Q: What does PET-OMAD-S (machine-learned potential) give for La2Ag2SiSn (space group P3m1)?
A: The volume is 23.8 Å³/atom.

Q: What does PBEsol give for L12 TiPd3?
A: The volume is 14.4 Å³/atom.
Measurements on TiPd3 (Pm-3m) find a volume of 13.94 Å³/atom (diffraction).

Task: estimate the r²SCAN result for ordered Sn0.5Ge0.5 (space group P63mc, no. 186).
Answer: volume 28.7 Å³/atom

Task: estimate the HSE06 result for BaMoO4 (space group P21/m, no. 11).
Answer: volume 17.7 Å³/atom
When BaMoO4 (I41/a) is measured, the volume is 16.67 Å³/atom (298 K, diffraction).

Q: What does HSE06 give for ordered Ba0.8Ca0.2F2 (space group I4/m, no. 87)?
A: The volume is 18.6 Å³/atom.

Q: What does MACE-MPA-0 (machine-learned potential) give for Ba4Bi7Sb (space group P2/m, no. 10)?
A: The volume is 36.8 Å³/atom.

Q: What does MACE-MPA-0 (machine-learned potential) give for CoIn2 (space group Fddd, no. 70)?
A: The volume is 18.4 Å³/atom.
In experiments on CoIn2 (Fddd), the volume is 18.46 Å³/atom (diffraction).

Q: What does PBEsol give for Mn2Pt6Ni (space group Fmmm, no. 69) (remark: not the ground state)?
A: The volume is 14.0 Å³/atom.